| Compound | Symmetry | Case | expt. | Method | Remark | Result |
|---|---|---|---|---|---|---|
| scandium gallium aluminum nitride Sc$_{2}$GaAlN$_{4}$ | I$\bar{4}$, No. 82 | Pb$_{\mathrm{Sc}}$ defect (site 2 of 2), doped with 25% lead | - | r2SCAN | doubtful: the moment doesn't fit the electron count, so bands are partly filled on this k-mesh | computed maximum gap around the Fermi energy 1.183 eV; computed HOMO-LUMO energy gap ΔE$_{HL}$ 0.000 eV |
| hafnium zirconate | P$\bar{4}$m2, No. 115 | - | - | HSEsol | - | computed maximum gap around the Fermi energy 5.890 eV; computed HOMO-LUMO energy gap ΔE$_{HL}$ 5.890 eV |
| lithium vanadium fluoride LiVF$_{3}$ | R3c, No. 161 | Ti$_{\mathrm{V}}$ defect, doped with 25% titanium | - | WC | - | computed maximum gap around the Fermi energy 0.640 eV; computed HOMO-LUMO energy gap ΔE$_{HL}$ 0.287 eV |
| lithium carbide LiC | Immm, No. 71 | Na$_{\mathrm{Li}}$ defect, 1 out of 16 | - | HSE06@PBE | - | computed maximum gap around the Fermi energy 4.655 eV; computed HOMO-LUMO energy gap ΔE$_{HL}$ 4.655 eV |
| magnesium zinc oxide MgZnO$_{2}$ | R$\bar{3}$m, No. 166 | V$_{\mathrm{O}}$ (q = 0) defect (next to 6 Mg), 32-atom supercell | Mg0.5Zn0.5O (alloy): band gap = 4.5 eV (film, metastable solid solution) | PBE | - | computed maximum gap around the Fermi energy 0.654 eV; computed HOMO-LUMO energy gap ΔE$_{HL}$ 0.113 eV |
| Al$_{4}$Se$_{3}$S | P3m1, No. 156 | Cd$_{\mathrm{Al}}$ defect (site 3 of 4), 1 out of 16 | - | HSEsol | - | computed maximum gap around the Fermi energy 1.186 eV; computed HOMO-LUMO energy gap ΔE$_{HL}$ 0.000 eV; maximum atom-resolved spin moment 0.089 Bohr magnetons |
| GeSi2N4 | R3m | O substituting for N (site 4 of 4), 1 in 16 | - | PBE | - | computed maximum gap around the Fermi energy 1.725 eV; computed HOMO-LUMO energy gap ΔE$_{HL}$ 0.000 eV |
| CdSbS$_{2}$Br | C2/m, No. 12 | Si$_{\mathrm{Sb}}$ defect, doped with 25% silicon | - | HSE06@PBE | doubtful | computed maximum gap around the Fermi energy 0.988 eV |
| antimony sulphoiodide | Pnma, No. 62 | - | band gap = 1.9 eV (powder, room-temperature diffuse reflectance) | r2SCAN | - | computed maximum gap around the Fermi energy 1.854 eV; computed HOMO-LUMO energy gap ΔE$_{HL}$ 1.854 eV |
| scandium gallium aluminum nitride ScGa$_{2}$AlN$_{4}$ | P$\bar{4}$2m, No. 111 | Ga$_{\mathrm{i}}$ (q = 0) defect, 32-atom supercell | - | PBE | - | computed maximum gap around the Fermi energy 0.817 eV; computed HOMO-LUMO energy gap ΔE$_{HL}$ 0.208 eV |
| MoWSe$_{3}$Te | P3m1, No. 156 | - | - | PBE+D3(BJ) | - | computed maximum gap around the Fermi energy 0.643 eV; computed HOMO-LUMO energy gap ΔE$_{HL}$ 0.643 eV |
| W$_{3}$S$_{4}$Se$_{2}$ | P3m1, No. 156 | - | - | PBE | - | computed maximum gap around the Fermi energy 0.694 eV; computed HOMO-LUMO energy gap ΔE$_{HL}$ 0.694 eV |